We ran DFT (r2SCAN) on BaZnO2 [P3121] (-3.6% strain applied along the [0001] axis) and found that its lattice parameter along the a axis is 5.950 Å, its cell length c is 6.487 Å, its mass density is 5.880 g/cm³, its average distance from each atom to its closest neighbor is 2.106 Å, its min. Zn–1NN distance is 1.920 Å and its first-shell Zn bond distance (max.) is 2.014 Å. Measurements on unstrained BaZnO2 (P3121) find a = 5.886, c = 6.734 Å (diffraction).
We ran r2SCAN+D3(BJ) on Sn2Pt2S6TeSe [Cm] and found that its lattice parameter along the a axis is 11.52 Å, its lattice parameter b is 7.387 Å, its cell length c is 8.514 Å, its mass density is 6.316 g/cm³, its average distance from each atom to its closest neighbor is 2.454 Å and its β (conventional cell) is 131.8 deg.